DFT results

With r2SCAN, we obtain for HfPd2 (I4/mmm) a net magnetic moment μ of 0.00 μB per atom.
With r2SCAN+rVV10, we obtain for triclinic rubidium indium bromide (RbIn3Br4) (P-1, triclinic) a mean atomic volume of 33.3 Å³ per atom.
With PBE, we obtain for orthorhombic intermetallic YRh (Cmcm, orthorhombic) a net magnetic moment μ of 0.00 μB per atom.
Calculations on hexagonal sodium zinc sulfide (Na6ZnS4) (P63mc, hexagonal) with r2SCAN yield a net magnetic moment μ of 0.00 μB per atom.
Calculations on cubic Cs2SeBr6 (Fm-3m, cubic) with DD-r2SCANH with spin-orbit coupling yield a computed energy gap of 3.06 eV.
Calculations on orthorhombic neodymium nickel copper carbide (Nd2NiCuC4) (Pmm2, orthorhombic) with r2SCAN yield a mean atomic volume of 13.5 Å³ per atom.
Measurements on Ba3W2O9 (R-3c) find a volume of 14.77 Å³/atom (diffraction). With r2SCAN, we obtain for rhombohedral barium tungsten oxide (Ba3W2O9) (R-3c, rhombohedral) a mean atomic volume of 14.9 Å³ per atom.
With VASP (PBE), we obtain for a 8 µm wurtzite GaN layer with a doping concentration of 3×10¹⁶ cm⁻³ an electrical breakdown voltage of 428 V, a log10 tunneling leakage at breakdown of -0.797 A/cm² and a hole impact-ionization threshold E_th of 3.05 eV.
Calculations on cubic iridium silicide (Ir2Si) (Fm-3m, cubic) with r2SCAN yield a net magnetic moment μ of 0.00 μB per atom.
Calculations on Sr3ScCrO6 (R-3c) with r2SCAN yield a ΔE_f of -3.15 eV per atom.
Calculations on tetragonal intermetallic LiReNiAl3 (P4mm, tetragonal) with r2SCAN+rVV10 yield a net magnetic moment μ of 0.00 μB per atom.
With r2SCAN+rVV10, we obtain for orthorhombic AlSbO4 (Cmmm, orthorhombic) a computed direct gap E_g^dir of 2.74 eV.
Calculations on rhombohedral sodium barium hydride (NaBaH3) (R-3c, rhombohedral) with PBE yield a ΔE_f of -0.36 eV per atom.
With r2SCAN, we obtain for CoIrZnGa (F-43m) a volumetric mass density of 12.65 g/cm3, a formation energy ΔE_cp relative to the most competing phases of 78 meV per atom, a cohesive energy (E_coh) of 4.27 eV per atom and a N(E_F) of 0.32 per eV per atom.
Calculations on Mo(100)|CaO|MnO with PBE+U yield a Φ of 2.63 eV, an energy of ordering of 13.1 meV, a stress in the film of -6.27 N/m and an ideal work of separation of 1.58 J m⁻².
Calculations on the (010) orthorhombic intermetallic LaNi4Al surface (Cmmm, orthorhombic) (spin-unpolarized) with r2SCAN yield a surface energy per unit area of 1.77 J m⁻².